When orthorhombic Cd4SeTe3 (Cmmm, No. 65) is calculated with WC, the electronic density of states near the Fermi level (within about 0.2 eV) is 0.465 states/eV per atom.
When cadmium telluride (ε = +4.5% along [110], all other strain components zero) is calculated with HSE06, the calculated lowest direct bandgap is 1.276 eV. In experiments on unstrained CdTe (zinc blende, F-43m), the band gap is 1.5 eV.
We ran r²SCAN on rhombohedral SrGeBr (R-3m, No. 166) (remark: without LO-TO splitting) and found that its highest-frequency Γ mode without LO–TO splitting is 207 1/cm.
When fluorite-type LuH2 (Fm-3m) is calculated with WC, the volume per atom is 10.2 Å³/atom. Experimentally, it has a volume of 10.62 Å³/atom (diffraction).